At the r2SCAN+U level, SrLaFeO<sub>4</sub> [#129] shows a ρ of 6.00 g cm⁻³ and a formation energy ΔE<sub>cp</sub> relative to the most competing phases of -16 meV/atom.
According to r2SCAN, EuIrIn<sub>2</sub> [#63] has a particle elongation (Gibbs–Wulff construction) of 1.02, a flatness of the Wulff polyhedron of 1.13, a Wulff area fraction of the main facet family of 28 %, a mean surface energy of the equilibrium morphology of 0.971 J/m2, an energy of formation for a particle 5 nanometres in size of -0.410 eV atom⁻¹ and a sphericity Ψ of the equilibrium particle shape of 0.95.
According to r2SCAN, MgZr<sub>2</sub>Cu [#123] has a volume of 20.1 A^3/atom.
According to r2SCAN, YAgAl<sub>2</sub> [#166] has a volume of 19.5 A^3/atom.
According to r2SCAN+U, KSrMnO<sub>4</sub> [#19] has a modulus of rigidity of 35 GPa and an E of 89 GPa.
According to r2SCAN, FeCu<sub>3</sub>Al<sub>4</sub> [#123] has a volume of 12.6 A^3/atom.
According to r2SCAN, Rh3Bi2S2 [C2/m] has a specific surface energy of the easiest face in its most favourable termination of 0.20 J/m2 and a work function ϕ of the energetically favoured termination of the easiest-to-form crystal face of 4.56 eV.
According to HSE06, Na<sub>2</sub>SiTeO<sub>6</sub> [#146] has a calculated lowest direct bandgap of 5.55 eV, a calculated E<sub>gap</sub> with SO coupling of 5.40 eV, a ρ of 4.33 g cm⁻³ and a formation energy ΔE<sub>cp</sub> relative to the most competing phases of 33 meV/atom.
At the the study of adsorption in HSE06 (starting from r2SCAN's structures) level, the (103) facet of LaNi<sub>2</sub>Al<sub>5</sub> [#71] shows a COOH adsorption energy (HSE06) of -1.58 eV, a HSE06 adsorption energy difference (COOH minus HCOO) of 0.974 eV and a HCOO adsorption energy (HSE06) of -2.55 eV.
At the r2SCAN level, PdCu2Zn5 [I4/mmm] shows a bulk modulus B of 133 GPa.
At the r2SCAN level, Ti<sub>6</sub>In<sub>2</sub>O [#12] shows a largest local moment of 0.51 μ_B, a magnetic polarization J of 0.00 T, an absolute DOS spin polarization at E<sub>F</sub> of 0.00 % and an energy of the lowest non-ferromagnetic order relative to the ferromagnetic state of -19 meV per magnetic atom.
At the r2SCAN level, the (210) surface of MgHg3S4 [P-43m] shows a surface energy of 0.33 J/m2.
According to r2SCAN, the (100) facet of SrNdCrO<sub>4</sub> [#107] (remark: 4f levels left out) has an ionisation energy of 2.89 eV.
At the r2SCAN+rVV10 level, the (10-14) facet of RbScO<sub>2</sub> [#166] shows an ionisation energy of 3.74 eV.
At the HSE06 level, InGaN<sub>2</sub> [#122] shows a calculated lowest direct bandgap of 1.53 eV, a ρ of 6.65 g cm⁻³ and a formation energy ΔE<sub>cp</sub> relative to the most competing phases of 73 meV/atom. When In0.5Ga0.5N (alloy, wurtzite, P63mc) is measured, the band gap is 1.75 eV (film, 295 K, optical absorption).
At the r2SCAN level, MgPd3O4 [Pm-3n] shows a ρ of 7.34 g cm⁻³, a formation energy ΔE<sub>cp</sub> relative to the most competing phases of 139 meV/atom, a cohesive energy of 4.21 eV atom⁻¹ and a total density of states (TDOS) at E<sub>F</sub> of 0.13 per eV per atom.
According to r2SCAN, the (100) facet of Bi<sub>4</sub>As<sub>3</sub>Se [#6] has an adsorption energy of intact NH<sub>3</sub> (r²SCAN) of -0.12 eV.
According to r2SCAN, CaCuSeF [#129] has a ρ of 5.13 g cm⁻³, a formation energy ΔE<sub>cp</sub> relative to the most competing phases of 11 meV/atom and a cohesive energy of 4.57 eV atom⁻¹.
According to r2SCAN, FeCo<sub>5</sub> [#65] has a bulk modulus B of 205 GPa.
According to r2SCAN, Mg<sub>5</sub>NbRh<sub>6</sub> [#164] has a volume of 15.0 A^3/atom.
At the r2SCAN+rVV10 level, Li2MgSi [P-43m] shows a formation energy of -0.28 eV atom⁻¹.
At the r2SCAN level, Ba<sub>4</sub>Cr<sub>2</sub>WMoO<sub>12</sub> [#166] shows a formation energy of -2.78 eV atom⁻¹.
According to r2SCAN, Sr2CrMoO6 [Fm-3m] has a formation energy of -2.77 eV atom⁻¹.
At the r2SCAN level, the (111) surface of VFe [Pm-3m] shows a surface energy of 2.81 J/m2.
According to r2SCAN, a neutral N vacancy in YHf3N4 [C2/m] has a net magnetic moment of the vacancy supercell relative to the pristine supercell of 0.00 μ_B.
According to a search for surface states (r2SCAN+rVV10), In2AlP3 [Cc] (remark: may differ on a face or cut of like energy) has a calculated total in-gap energy width of surface states of 0.34 eV, a calculated extent of occupied surface states into the band gap of 0.00 eV and a calculated extent of unoccupied surface states into the band gap of 0.34 eV.
According to r2SCAN, CrIr7 [Fm-3m] has a ρ of 20.64 g cm⁻³, a formation energy ΔE<sub>cp</sub> relative to the most competing phases of 6 meV/atom, a cohesive energy of 6.80 eV atom⁻¹ and a total density of states (TDOS) at E<sub>F</sub> of 0.68 per eV per atom.
At the r2SCAN+rVV10 level, FeVTe<sub>2</sub> [#14] shows a ρ of 6.32 g cm⁻³, a formation energy ΔE<sub>cp</sub> relative to the most competing phases of 49 meV/atom and a cohesive energy of 4.08 eV atom⁻¹.
According to BEEF-vdW, interstitial He in MgVSi2O6 [C2/c] (remark: in a cell of 20 atoms) has a He binding energy (one added atom) of -0.90 eV and a lattice volume expansion due to a single helium interstitial of 5.4 Å3.
According to r2SCAN, Na<sub>2</sub>Ca<sub>3</sub>Si<sub>3</sub>O<sub>10</sub> [#15] has a net magnetization of 0.00 μB per atom.
According to HSE06, Cs16Hg7SnI8Br24 [Cm] has a calculated band gap of 2.77 eV.
At the r2SCAN level, the (221) facet of Ag<sub>4</sub>Cd<sub>3</sub>Sn [#51] shows a surface energy of 0.68 J/m2.